r2SCAN gives GaSiO3 (#15) a cell volume per atom of 15.1 Å³/atom.
r2SCAN gives SrH2Cl4 (#43) a cell volume per atom of 22.2 Å³/atom.
r2SCAN gives intermetallic KAu3Cd4 (#123) a cell volume per atom of 24.4 Å³/atom.
r2SCAN predicts that RhBe2 (Fddd) has a cell volume per atom of 9.9 Å³/atom.
r2SCAN predicts that sodium vanadium oxide (Na3V4O12) (#1) has a cell volume per atom of 12.6 Å³/atom.
Measurements on Cr3C2 (Pnma) find a volume of 8.98 Å³/atom (diffraction). r2SCAN predicts that Cr3C2 (Pnma) has a cell volume per atom of 8.9 Å³/atom.
r2SCAN predicts that BaSrCe2O6 (P21/m) has a cell volume per atom of 16.6 Å³/atom.
r2SCAN+U predicts that Li2Cu2MgSi4O12 (#2) has a cell volume per atom of 10.2 Å³/atom.
r2SCAN predicts that CaVO2 (I41/amd) has a cell volume per atom of 11.7 Å³/atom.
r2SCAN predicts that Nb2BN (Cmcm) has a cell volume per atom of 11.0 Å³/atom.
r2SCAN gives mercury zinc telluride (HgZn3Te4) (#121) a cell volume per atom of 30.1 Å³/atom.
r2SCAN+rVV10 predicts that intermetallic Sr2Pd (#12) has a cell volume per atom of 35.6 Å³/atom.
r2SCAN gives Sc8As6Se (#225) a cell volume per atom of 21.3 Å³/atom.
r2SCAN gives yttrium mercury telluride (Y2HgTe) (#63) a cell volume per atom of 27.9 Å³/atom.
HSE06 predicts that Cd2Zn2Te3Se (#5) has a cell volume per atom of 30.4 Å³/atom.
r2SCAN predicts that palladium selenide (Pd3Se4) (#12) has a cell volume per atom of 19.7 Å³/atom.
r2SCAN+rVV10 predicts that PrPS (#62) has a cell volume per atom of 22.3 Å³/atom.
r2SCAN predicts that ZrGe2O6 (#162) has a cell volume per atom of 10.4 Å³/atom.
r2SCAN predicts that Cu3AsSe2S2 (#31) has a cell volume per atom of 19.7 Å³/atom.
r2SCAN gives intermetallic PdAg (#221) a cell volume per atom of 16.1 Å³/atom.
r2SCAN gives Mg2HgTe3 (Imm2) a cell volume per atom of 34.3 Å³/atom.
r2SCAN+rVV10 predicts that AcSeBr (#14) has a cell volume per atom of 35.3 Å³/atom.
r2SCAN gives hafnium gallium nitride (Hf4GaN2) (#194) a cell volume per atom of 15.4 Å³/atom.
r2SCAN+rVV10 predicts that NaSrZrSbO6 (F-43m) has a cell volume per atom of 13.0 Å³/atom.